First-principles data

Task: estimate the GW (G0W0@PBE) result for monoclinic LaScSi₂O₇ (C2, no. 5) (at 16 GPa).
Answer: theoretical min. direct gap 7.788 eV

Task: estimate the GW (G0W0@PBE) result for cubic LiAlH₄ (P4̄3m, no. 215) (+1.5% biaxial strain in the (110) plane, other dimensions held).
Answer: theoretical band-gap energy 6.3 eV

Task: estimate the HSEsol result for ScGaP2O8 (P-4) (+2% biaxial strain in the (001) plane).
Answer: theoretical min. direct gap 6.783 eV

Task: estimate the PBE0 result for trigonal Ti₂Si₃C₅ (P3m1, no. 156) (at 8 GPa).
Answer: theoretical min. direct gap 2.626 eV

Task: estimate the PBEsol result for orthorhombic HfWCo (Fmmm, no. 69).
Answer: first-shell Co bond distance (max.) 2.604 Å

Q: What does PBE give for alpha-Pt₂Si (+2.4% biaxial strain in the (110) plane, other dimensions held) (remark: without LO-TO splitting)?
A: The highest phonon wavenumber at q = 0 (without LO–TO splitting) is 281 cm⁻¹.

Task: estimate the PET-MAD-S 1.6 (machine-learned potential) result for a two-dimensional structure of FePTe₃ (+4% uniaxial strain in its plane, at right angles to a shortest lattice vector).
Answer: energy difference ΔE with respect to the unstrained lattice 11.90 meV/atom and uniaxial stress as force per unit width (positive for tension) 2.459 N/m

Q: What does PBE give for trigonal Pb₂Sc₂Se₅ (P3̄m1, no. 164) (P-3m1 order with 43% unlike pairs) (remark: doubtful: it includes the strain energy of another functional's geometry)?
A: The total energy minus that of the P3̄m1 configuration in which 29% of pairs are unlike is 31.29 meV/atom.

Q: What does r²SCAN give for rhombohedral Hf₃Si₃N₈ (R3, no. 146)?
A: The theoretical min. direct gap is 3.179 eV.

Task: estimate the SevenNet-0 (machine-learned potential) result for monoclinic HfZrTi₂O₈ (Pm, no. 6).
Answer: formation energy from the elements -3.2 eV/atom

Task: estimate the PBEsol result for Sr2AuC (Cmcm).
Answer: D(E) averaged from about 0.2 eV below to about 0.2 eV above EF 0.695 states/eV per atom

Q: What does PBE0@PBE give for orthorhombic BaPbZr₂O₆ (Pmm2, no. 25) (+1.6% uniaxial strain along [001])?
A: The theoretical band-gap energy is 5.6 eV.

Q: What does LDA give for monoclinic ZrO2 (P21/c) (remark: doubtful)?
A: The harmonic average of the effective mass of holes over crystal directions is 2.562 mₑ.

Task: estimate the PBEsol result for tetragonal FeCo₃PtNi₃ (P4̄m2, no. 115) (+0.8% uniaxial strain along [001]).
Answer: volume 11 Å3/atom

Q: What does PET-MAD-S 1.6 (machine-learned potential) give for wurtzite AlN (+2% uniaxial strain along [11-20], other dimensions held) (remark: without LO-TO splitting)?
A: The highest phonon wavenumber at q = 0 (without LO–TO splitting) is 721 cm⁻¹.
When AlN (F-43m) is measured, the highest zone-centre phonon is 646 cm⁻¹ (film, infrared spectroscopic ellipsometry).

Task: estimate the SevenNet-l3i5 (machine-learned potential) result for SrCd (Pm-3m).
Answer: longitudinal acoustic velocity (polycrystalline average) 2.926 km s⁻¹, transverse wave speed cT in a polycrystalline solid 1.714 km s⁻¹ and Debye temperature (elastic) 174.8 K

Task: estimate the MACE-MPA-0 (machine-learned potential) result for tetragonal Nb₅Ge₃ (-1% biaxial strain in the (001) plane).
Answer: energy difference ΔE with respect to the unstrained lattice 3.856 meV/atom and mean biaxial stress (tension positive) -3.723 GPa

Q: What does PBEsol give for cubic CsBr (F4̄3m, no. 216)?
A: The volume is 65 Å3/atom.

Task: estimate the PBE0@PBE result for a sheet of BO2N.
Answer: theoretical min. direct gap 3.191 eV

Task: estimate the PBE result for cubic Li₃Bi (Fm3̄m, no. 225).
Answer: Poisson's ratio from the Hill-averaged bulk and shear moduli 0.200

Q: What does r²SCAN give for orthorhombic ordered Sc₀.₆In₀.₄N (Immm, no. 71) (remark: doubtful)?
A: The electron band mass is 0.51 mₑ.

Q: What does WC give for monoclinic CsSrBr₃ (Cm, no. 8)?
A: The electron band mass is 0.36 mₑ.

Task: estimate the LDA result for cubic Sc₃PbC (Pm3̄m, no. 221).
Answer: theoretical band-gap energy 0.0 eV

Task: estimate the rev-vdW-DF2 result for tetragonal Mg₂SnSiAs₄ (I4̄, no. 82).
Answer: formation energy from the elements -0.3 eV/atom